Calculated properties

We ran HSE06 on Rb$_{2}$PdHg$_{2}$Cl$_{8}$ (space group C2/m, No. 12) and found that its unit-cell parameter a is 11.66 Å, its b is 7.055 Å and its c-axis lattice parameter is 10.26 Å. As measured, Rb2PdHg2Cl8 (C2/m) has a = 11.462 Å (on the paper's own axes).

When Ni$_{3}$CuAl$_{2}$ (space group Cmmm, No. 65) is calculated with r2SCAN, the unit-cell parameter a is 3.467 Å, the b is 11.27 Å and the c-axis lattice parameter is 3.520 Å.

When SrZrO3 (space group Pnma) is calculated with r2SCAN, the unit-cell parameter a is 5.844 Å, the b is 8.218 Å, the c-axis lattice parameter is 5.801 Å, the volumetric mass density is 5.408 g/cc, the ⟨d$_{NN}$⟩ is 2.187 Å and the average distance from Sr to its 8 nearest neighbors is 2.717 Å. As measured, it has a = 4.101 Å (perovskite, on the paper's own axes) and a density of 5.48 g/cm³.

We ran r2SCAN on Ti$_{2}$Ge (space group P$\bar{6}$2m, No. 189) and found that its unit-cell parameter a is 6.929 Å, its c-axis lattice parameter is 3.516 Å, its volumetric mass density is 5.736 g/cc, its ⟨d$_{NN}$⟩ is 2.611 Å and its shortest interatomic distance is 2.512 Å.